Q: What does r²SCAN, for its lowest face give for Sc3ON2 (Immm, No. 71)?
A: The specific surface energy is 1.39 J/m^2 and the WF is 1.50 eV.

Q: What does r²SCAN+U+rVV10 give for K2Ni7O14 (R-3)?
A: The net spin moment is 0.00 μB/atom.

Task: estimate the DFT (r2SCAN) result for BeGeAs2 (Pna2_1, No. 33).
Answer: clamped-ion permittivity ε_∞ computed with the r2SCAN functional 10.80

Q: What does DFT (PBEsol) give for a Nb3Ni2Si(210) slab (Fd-3m, No. 227) (spin-unpolarized)?
A: The specific surface energy is 2.78 J/m^2.

Q: What does r²SCAN+rVV10 give for Ag2Al2TeSe3 (C2)?
A: The net spin moment is 0.00 μB/atom.

Task: estimate the hybrid DFT (HSE06) result for La3InS6 (P2_12_12, No. 18).
Answer: calculated energy gap 1.83 eV

Task: estimate the DFT (r2SCAN) result for Ni9Zn2Ga7 (P-31m, No. 162).
Answer: net spin moment 0.00 μB/atom

Task: estimate the DFT (r2SCAN) result for a Cu11Au7Si2(201) slab (C2, No. 5).
Answer: specific surface energy 1.23 J/m^2

Q: What does DFT (r2SCAN) give for CsTi2As2O (Pmmn, No. 59) (remark: the magnetic order is undecided)?
A: The net spin moment is 0.17 μB/atom.

Q: What does hybrid DFT (HSE06) give for V2O5 (Pnma, No. 62)?
A: The average volume per atom is 15.3 A^3/atom.
When V2O5 (Pmmn) is measured, the volume is 12.65 Å³/atom (diffraction).

Task: estimate the r²SCAN+U result for the (210) surface of Cu3Ge2Nb2O12 (Pn-3) (remark: may be polar).
Answer: specific surface energy 1.40 J/m^2

Q: What does DFT (r2SCAN) give for the (100) surface of FeIr8 (I4/mmm)?
A: The workfunction is 4.93 eV.

Q: What does r²SCAN+rVV10 give for SbSeBr (R3m, No. 160)?
A: The density ρ is 5.14 g/cm^3, the decomposition energy (negative if stable) is 47 meV/atom and the cohesive energy E_c is 2.77 eV/atom.
Experiment gives SbSeBr (Pnma) a density of 5.57 g/cm³ (298 K, X-ray).

Task: estimate the hybrid DFT (HSE06) result for InGa2O3N (C2/m, No. 12).
Answer: ΔE_f -1.42 eV/atom

Task: estimate the hybrid DFT (HSE06) result for Na2Pb2(SO4)3 (I2_13, No. 199).
Answer: calculated energy gap 5.98 eV

Task: estimate the DFT (r2SCAN) result for V2GeAs (P2_1/m, No. 11).
Answer: shear modulus of elasticity 74 GPa and Young's modulus 174 GPa

Task: estimate the r²SCAN+rVV10 result for Cd17Te2 (P321, No. 150).
Answer: ΔE_f -0.04 eV/atom

Q: What does DFT (r2SCAN) give for WC-type NbN?
A: The net spin moment is 0.00 μB/atom.

Q: What does DFT (r2SCAN) give for Sc8B8N3Br (P3m1)?
A: The area fraction of the dominant facet family in the Wulff shape is 84 % and the elongation of the Wulff shape is 1.

Q: What does DFT (r2SCAN) give for Mn2Ti3SnO12 (P-42_1m, No. 113)?
A: The density ρ is 5.06 g/cm^3, the decomposition energy (negative if stable) is 37 meV/atom and the cohesive energy E_c is 5.82 eV/atom.

Q: What does DFT (r2SCAN) give for AgRu2S2Cl (I4/mmm, No. 139)?
A: The density ρ is 5.77 g/cm^3, the cohesive energy E_c is 4.28 eV/atom and the DOS at the Fermi level is 0.18 per eV per atom.

Q: What does DFT (PBEsol) give for HfAl2Ge (I4/mmm, No. 139)?
A: The net spin moment is 0.00 μB/atom.

Task: estimate the r²SCAN+rVV10 result for MgZn4O5 (I-4, No. 82).
Answer: net spin moment 0.00 μB/atom

Q: What does the study of adsorption in BEEF-vdW (on RPBE's structures) give for a Ni6GaO8(111) slab (Fm-3m, No. 225) (slab: large)?
A: The standard deviation σ_BEEF of the binding energy of adsorbed OH is 0.18 eV, the standard deviation σ_BEEF of the binding energy of adsorbed OOH is 0.40 eV and the σ_BEEF-vdW(ΔE_ads(OH) − ΔE_ads(OOH)) is 0.23 eV.